Simulation summary

compound, symmetry, system, theory, remark, result, observed
3R-MoSe₂, -, "2D form, 2L", HSE06@PBE, doubtful, electron affinity χ 3.51 eV, -
ZrPtS₂Se₂, Pm, "2D form, layer number N = 1", optB88-vdW, doubtful: it includes the strain energy of another functional's geometry, formation enthalpy -0.85 eV/atom, -
SnGe₂STe₂, Cm, "(010) face, 6.3 Å thick film", WC, -, calculated band gap E_g 0.61 eV, -
In2AlAs3, P3m1, "(11-20) surface, 8.5 Å film", PBE, -, average nearest-neighbor distance 2.558 Å; slab thickness d between the centres of the outermost atoms 7.178 Å; shortest interatomic distance 2.457 Å, -
alpha-Ti, P6₃/mmc, "(0001) face, 6.9 Å thick film", PBEsol, -, specific surface energy 2.19 J m-2, Ti (P63/mmc): mean surface energy = 1.7 J/m²
GaNb₄Se₈, F4̄3m, -, r²SCAN, -, unit-cell edge length a 10.48 Å, "a = 10.44 Å (powder, 300 K, X-ray diffraction)"
YTe, P6₃/mmc, "(112̄0) face, 6.4 Å thick film", PBE, -, specific surface energy 0.73 J m-2, -
AlB₃N₂P₂, Cm, "neutral B vacancy (site 1 of 3), supercell of 32 atoms", LDA, -, total spin magnetic moment of the cell 1 Bohr magnetons; highest spin magnetic moment among all atomic sites 0.234 Bohr magnetons, -
HfAl, -, "film with its surfaces parallel to the (112̄0) planes, roughly 8 Å in thickness, outermost Al sites occupied by Mg", r²SCAN, -, electron work function 3.33 eV, -
Sn5Ge11, Pm, -, PBEsol, -, atomic volume 26.4 Å^3/atom, -
GeSi2N4, P21/m, "(010) surface, 7.4 Å film", SCAN, -, valence band maximum below the vacuum level 6.11 eV, -
Ti₂SiGe, C2/m, -, optB86b-vdW, doubtful: it includes the strain energy of another functional's geometry, formation enthalpy -0.51 eV/atom, -
Ge₃Si₃N₈, P6̄, "N-site C (next to 3 Si), site fraction 1/16", PBE, -, total spin magnetic moment of the cell 1 Bohr magnetons; highest spin magnetic moment among all atomic sites 0.395 Bohr magnetons, -
rock-salt TiN, Fm-3m, "(001) surface, 8.4 Å film", PBEsol, -, electron work function 2.82 eV, TiN (Fm-3m): work function = 3.74 eV
AlBNP, P3m1, "(112̄0) face, 6.3 Å thick film", MS2, -, valence band maximum below the vacuum level 5.45 eV, -
YPtSb, F-43m, "(110) surface, 6.9 Å film", r2SCAN+rVV10, doubtful, electron work function 3.72 eV, -